DFT results

With DFT-r2SCAN, we obtain for PaIr2Ga [P63/mmc] a bulk modulus of 204 GPa, a modulus of rigidity (G) of 55 GPa and a Young's modulus E of 151 GPa.

With r²SCAN+U, we obtain for MnOF [Pna2_1] a ρ_calc of 4.70 g/cm3, a ΔE vs. competing phases of 63 meV/atom and a DOS(E_F) of 0.02 per eV per atom.

Calculations on HfSnO4 [Cmmm] with DFT-HSE06 yield an enthalpy of formation of -2.6 eV per atom.

With DFT-r2SCAN, we obtain for In2Al3F15 [P-6m2] a magnetization M of 0.0 μB/atom.

Calculations on CsBeF3 [Pnma] with r²SCAN+rVV10 yield an enthalpy of formation of -3.4 eV per atom.

Calculations on Ag4GeO4 [P42/nmc] with DFT-r2SCAN yield an enthalpy of formation of -0.6 eV per atom.

Calculations on K2SiAs2 [Ibam] with DFT-r2SCAN yield a volume of 30 Å³/atom.

With r²SCAN+rVV10, we obtain for RhPdAg2Cd4 [P4/mmm] an enthalpy of formation of -0.2 eV per atom.

Calculations on KAu2Al2 [I4/mmm] (no spin) with DFT-r2SCAN yield an enthalpy of formation of -0.4 eV per atom.

Experimentally, ZnIn2S4 (R3m) has a refractive index of 2.5 (single crystal, at 480 nm, interference fringes at 10 micrometre wavelength). With r²SCAN+rVV10 with independent particles and HSE06's gap, at long wavelengths, we obtain for ZnIn2S4 [Pc] (gap: HSE06, wavelength: 589, thickness: 500) an independent-particle refractive index in the long-wavelength limit of 2.35 and an independent-particle birefringence Δn in the long-wavelength limit of 0.025.

Experimentally, CaSiF6 (phase not stated) has a density of 2.66 g/cm³ (291 K). With r²SCAN0, we obtain for calcium hexafluorosilicate [Fm-3m] a calculated E_g (direct) of 11.04 eV, a ρ_calc of 2.52 g/cm3 and a ΔE vs. competing phases of -77 meV/atom.

With LDA against the same mixture, we obtain for SrInGaO4 [Pnma] (compare: mixture) a ΔE_LDA vs. competing-phase mixture of 24 meV/atom.

Measurements on Sr2FeNbO6 (Fm-3m) find a band gap of 2.06 eV (cubic double perovskite). With DFT-HSE06, we obtain for Sr2FeNbO6 [Fm-3m] a calculated E_g of 3.5 eV.

Calculations on orthorhombic lanthanum vanadite with r²SCAN+U yield a ρ_calc of 6.49 g/cm3 and a ΔE vs. competing phases of -61 meV/atom.

Calculations on CaMnAs2 [P2_1/m] with DFT-r2SCAN yield a magnetization M of 0.0 μB/atom.

Calculations on KBa2Au2Bi [P-3m1] with r²SCAN+rVV10 yield a volume of 33 Å³/atom.

With r²SCAN+U, we obtain for LiTiO2 [Fddd] an enthalpy of formation of -2.9 eV per atom.

With r²SCAN+U+rVV10, we obtain for Cs2LiMnCl6 [P4/mmm] an enthalpy of formation of -1.9 eV per atom.

Calculations on Ba2CrSbO6 [Fm-3m] with r²SCAN+rVV10 yield a volume of 13 Å³/atom.

Calculations on Li2Mg3Pb2 [Ibam] with DFT-r2SCAN yield a magnetization M of 0.0 μB/atom.

With DD-r²SCANH with spin-orbit coupling, we obtain for Tl3Zr2Br9 [P63/m] a DD-r2SCANH minimum direct gap minus fundamental gap of 0.02 eV.

With DFT-r2SCAN, we obtain for Mn5Fe2O4S4 [I-4m2] a calculated E_g of 0.6 eV.

With r²SCAN+rVV10, we obtain for V2Ru [I4/mmm] an enthalpy of formation of -0.4 eV per atom.

With DFT-r2SCAN, we obtain for K3CuC4 [R-3m] an electronic contribution to the dielectric constant from r2SCAN of 2.88.

Calculations on RbTiI3 [P6_3/mmc] with r²SCAN+rVV10 yield a calculated E_g of 0.7 eV.

Measurements on MnAlGe (P4/nmm) find an ordered moment of 1.4 μB (powder, for Mn, neutron diffraction) and a saturation magnetisation of 0.36 T. Calculations on Cu2Sb-type manganese aluminum germanide [P4/nmm] with r²SCAN+rVV10 yield a largest atomic magnetic moment of 2.53 μB, a spontaneous magnetization of 0.62 T, an absolute DOS spin polarization at E_F of 46 % and an energy change from FM to the most stable non-FM ordering of 31 meV per magnetic atom.

Calculations on PaSe2Cl [Pm] with optB86b-vdW yield an enthalpy of formation of -1.5 eV per atom.

Calculations on ZrCo2CuB2 [Cmmm] with DFT-r2SCAN yield a largest atomic magnetic moment of 0.35 μB, a spontaneous magnetization of 0.19 T, an absolute DOS spin polarization at E_F of 7 % and an energy change from FM to the most stable non-FM ordering of 3 meV per magnetic atom.

Calculations on olivine-type Mg2GeS4 with DFT-r2SCAN yield a ρ_calc of 2.87 g/cm3, a ΔE vs. competing phases of -38 meV/atom and a cohesive energy E_c of 3.90 eV per atom.

Calculations on LuGa2 [Imma] with DFT-r2SCAN yield a ρ_calc of 9.18 g/cm3, a ΔE vs. competing phases of -22 meV/atom, a cohesive energy E_c of 3.97 eV per atom and a DOS(E_F) of 0.43 per eV per atom.

Calculations on Ca3Lu2Hf3O12 [P1] with DFT-r2SCAN yield a ρ_calc of 7.78 g/cm3.

With evGW0, we obtain for SrCa2F6 [Immm] a calculated E_g of 11.6 eV.